{"compound": "PdLi₂Te", "space_group": "F4̄3m, no. 216", "method": "r²SCAN+rVV10", "ΔEf [eV/atom]": -0.75}
{"compound": "jacutingaite-type Pd₂HgSe₃", "method": "r2SCAN", "ΔEf [eV/atom]": -0.37}
{"compound": "Sn₂BF₇", "space_group": "P31m, no. 157", "method": "rev-vdW-DF2", "ΔEf [eV/atom]": -2.55}
{"compound": "ZrInS₂", "space_group": "P6̄m2, no. 187", "method": "r2SCAN", "ΔEf [eV/atom]": -1.26}
{"compound": "Heusler InCu₂Sc", "method": "r2SCAN", "ΔEf [eV/atom]": -0.36}
{"compound": "Cu₃KSe₃", "space_group": "Pm3̄n, no. 223", "method": "r2SCAN", "ΔEf [eV/atom]": -0.50}
{"compound": "CuNiNaP₂", "space_group": "I4̄m2, no. 119", "method": "r2SCAN", "ΔEf [eV/atom]": -0.45}
{"compound": "CaClF₃", "space_group": "Amm2, no. 38", "method": "r2SCAN", "ΔEf [eV/atom]": -2.61}
{"compound": "Ti₂BiAgO₆", "space_group": "R3, no. 146", "method": "r2SCAN", "ΔEf [eV/atom]": -2.31}
{"compound": "dilead molybdate (Pb₂MoO₅)", "space_group": "C2/m, no. 12", "method": "PBEsol", "ΔEf [eV/atom]": -1.66, "lab value": "formation enthalpy = -1274 kJ/mol (298.15 K, solution calorimetry)"}
{"compound": "IrYSi", "space_group": "F4̄3m, no. 216", "method": "r2SCAN", "ΔEf [eV/atom]": -0.60}
{"compound": "BaTeS3", "space_group": "R3c", "method": "r2SCAN", "ΔEf [eV/atom]": -1.03}
{"compound": "In₃Zr", "space_group": "I4/mmm, no. 139", "method": "r2SCAN", "ΔEf [eV/atom]": -0.33}
{"compound": "AlScN₂", "space_group": "R3m, no. 160", "method": "r²SCAN+rVV10", "ΔEf [eV/atom]": -1.64}
{"compound": "CaBaCl₈", "space_group": "C2/m, no. 12", "method": "r²SCAN+rVV10", "ΔEf [eV/atom]": -1.77}
{"compound": "K₂S₂O₅", "space_group": "P2₁/m, no. 11", "method": "r²SCAN+rVV10", "ΔEf [eV/atom]": -1.73, "lab value": "formation enthalpy = -362.6 kcal/mol (298 K)"}
{"compound": "FeO(OH)", "space_group": "R3m", "method": "r2SCAN", "ΔEf [eV/atom]": -1.39, "lab value": "FeO(OH) (goethite, Pnma): formation enthalpy = -559.33 kJ/mol (298.15 K)"}
{"compound": "Be₂Rh₃Ba", "space_group": "P6/mmm, no. 191", "method": "PBE", "ΔEf [eV/atom]": -0.36}
{"compound": "GeSb4Te4", "space_group": "P-3m1", "method": "r²SCAN+rVV10", "ΔEf [eV/atom]": -0.07}
{"compound": "Cd₂PI", "space_group": "Pmc2₁, no. 26", "method": "r2SCAN", "ΔEf [eV/atom]": -0.40}
{"compound": "KBF4", "space_group": "F-43m", "method": "r²SCAN+rVV10", "ΔEf [eV/atom]": -3.22, "lab value": "KBF4 (Pnma): formation enthalpy = -3.251 eV/atom (298 K)"}
{"compound": "bismuth tantalate (BiTaO₄)", "space_group": "Cmc2₁, no. 36", "method": "r2SCAN", "ΔEf [eV/atom]": -2.41}
{"compound": "CdMgBa₂Te₄", "space_group": "Pmc2₁, no. 26", "method": "r2SCAN", "ΔEf [eV/atom]": -1.43}
{"compound": "Ba₂As", "space_group": "R3̄m, no. 166", "method": "LDA", "ΔEf [eV/atom]": -0.87}
{"compound": "beta-MgMoO4", "space_group": "C2/m", "method": "r²SCAN+rVV10", "ΔEf [eV/atom]": -2.51, "lab value": "formation enthalpy = -329.9 kcal/mol (298 K)"}
{"compound": "Nb₃YO₆", "space_group": "P6̄2m, no. 189", "method": "PBE", "ΔEf [eV/atom]": -2.75}
{"compound": "La2AlCl", "space_group": "R-3m", "method": "r²SCAN+rVV10", "ΔEf [eV/atom]": -1.08}
{"compound": "Bi₂YO₃", "space_group": "P3̄m1, no. 164", "method": "r²SCAN+rVV10", "ΔEf [eV/atom]": -2.08}
{"compound": "NbNiP2", "space_group": "Pnma", "method": "r2SCAN", "ΔEf [eV/atom]": -0.80}
{"compound": "KSnAs", "space_group": "P63mc", "method": "r²SCAN+rVV10", "ΔEf [eV/atom]": -0.50}
{"compound": "Al₂CaSe₄", "space_group": "P4/nbm, no. 125", "method": "r2SCAN", "ΔEf [eV/atom]": -1.40}
{"compound": "Ti2GaH", "space_group": "I4/mcm", "method": "r²SCAN+rVV10", "ΔEf [eV/atom]": -0.58}